Computed values

PBEsol+SOC run on BaMn₂Sn₂ [I4/mmm] finished: magnetization M = 0.00 Bohr magnetons per atom
GGA-PBEsol run on BaTl4Sb2 [C2/m] finished: formation energy per atom = -0.24 eV per atom
AM05 run on Fe₃N₂ [R3̄c] finished: calculated Eg = 0.00 eV
GGA-PBEsol run on Ti₂P₂O₉ [P2₁/c] finished: mean atomic volume = 15.4 Å^3/atom [experiment: Ti2P2O9 (P-1): volume 14.88 Å³/atom (diffraction)]